EV93 predicts that PbHg4S3Se2 [#12] has a density of states within about 0.2 eV of the Fermi level of 0.097 states/eV per atom.
DFT (PBEsol) predicts that In2SiGeO7 [#4] has a volume of 12.4 Å³ per atom.
hybrid DFT (HSE06) gives Ag8SF6 [#148] a volume of 16.7 Å³ per atom.
r²SCAN+D3(BJ) gives PtSeTe [#164] (uniaxially strained by -0.75% along [1-100]) a theoretical band gap of 0.00 eV.
DFT (LDA) gives AuSbSn [#216] a lowest optical phonon at the zone centre (negative if imaginary) of 95.83 cm⁻¹.
DFT (r2SCAN) gives Y4Ti4Ga3Ge [#107] (remark: doubtful; without LO-TO splitting) a highest zone-center phonon frequency of 240 cm⁻¹.
DFT (r2SCAN) predicts that Mo2Rh [I4/mmm] has a resistivity times mean free path, ρλ (in the basal plane) of 8.678 10⁻¹⁶ Ω m² and a resistivity times mean free path, ρλ (along c) of 11.61 10⁻¹⁶ Ω m².
BLYP gives Al4N2PSb [#6] (uniaxially strained by +1% along [001]) a density of states within about 0.2 eV of the Fermi level of 0.119 states/eV per atom, an energy relative to the unstrained cell of 0.560 meV/atom and a uniaxial stress, positive in tension of 1.157 GPa.
PET-MAD-S 1.6 (machine-learned potential) gives FrCsAgScCl6 [#216] a bulk modulus of 29 GPa.
DFT (LDA) gives MgZr2Ga [P4/mmm] a density of states within about 0.2 eV of the Fermi level of 0.739 states/eV per atom.
DFT (r2SCAN) gives Y3Cu2Ag [#123] a density of 6.381 g/cm³, a mean distance to the nearest neighbour of 3.024 Å, a lattice constant a of 3.509 Å, a lattice constant c of 10.60 Å and a mean distance from the Cu site to its 8 nearest neighbours of 3.010 Å.
PET-OMAD-S (machine-learned potential) predicts that InN [#216] has a longitudinal speed of sound in a polycrystal of 5.382 km/s, a transverse speed of sound in a polycrystal of 2.739 km/s and an elastic Debye temperature of 366.2 K. Measurements on InN (P63mc) find a Debye temperature of 660 K (calorimetric, fit over narrow temperature range, heat capacity Debye fit).
DFT (r2SCAN) gives RbAuS [Cmcm] a lattice constant a of 6.646 Å, a lattice constant b of 8.151 Å, a lattice constant c of 6.703 Å, a density of 5.754 g/cm³, a mean distance to the nearest neighbour of 2.671 Å and a mean distance from S to its 2 nearest neighbours of 2.319 Å. Experiment gives it a = 6.639, b = 8.119, c = 6.596 Å (diffraction, on the paper's own axes).
BEEF-vdW predicts that hexagonal close-packed Al has a resistivity times mean free path, ρλ (in the basal plane) of 4.992 10⁻¹⁶ Ω m², a resistivity times mean free path, ρλ (along c) of 4.460 10⁻¹⁶ Ω m² and an energy relative to the fcc structure of 38.62 meV/atom.
DFT (PBEsol) predicts that Y2ZnGeO6 [R3] has a static dielectric constant of 17.6.
HISS+SOC gives ordered Al0.25In0.75As0.25Sb0.75 [#25] a volume of 31.1 Å³ per atom.
DFT (PBEsol) gives Sr2PCl [R-3m] (on the lattice of Ba2PCl) (remark: doubtful) a hole mass (harmonic mean over directions) of 0.777 m_e.
DFT (PBEsol) gives CaYSb [P4/nmm] (remark: doubtful) a resistivity at 300 K of 138.9 μΩ cm.
hybrid DFT (HSE06) predicts that SbInS3 [#161] has a mean electron effective mass of 1.35 electron masses.
MS2 gives ordered Cd0.75Hg0.25Se0.5Te0.5 [#156] (remark: doubtful: it includes the strain energy of another functional's geometry) a formation energy of -0.40 eV per atom.
SevenNet-0 (machine-learned potential) predicts that SrAl4O7 [#15] (uniaxially strained by +1% along [010]) has an energy relative to the unstrained cell of 0.655 meV/atom and a uniaxial stress, positive in tension of 1.564 GPa.
DFT (r2SCAN) gives GaCuO2 [#12] a volume of 11.0 Å³ per atom. In experiments on GaCuO2 (R-3m), the volume is 11.32 Å³/atom (diffraction).
hybrid DFT (HSE06) predicts that Li2InAlSeS3 [P1] (-0.8% biaxial strain in the (001) plane) (remark: without LO-TO splitting) has a highest zone-center phonon frequency of 432 cm⁻¹.
SG4 gives ordered In0.4Ga0.6P0.2As0.8 [#160] a lowest optical phonon at the zone centre (negative if imaginary) of 33.42 cm⁻¹.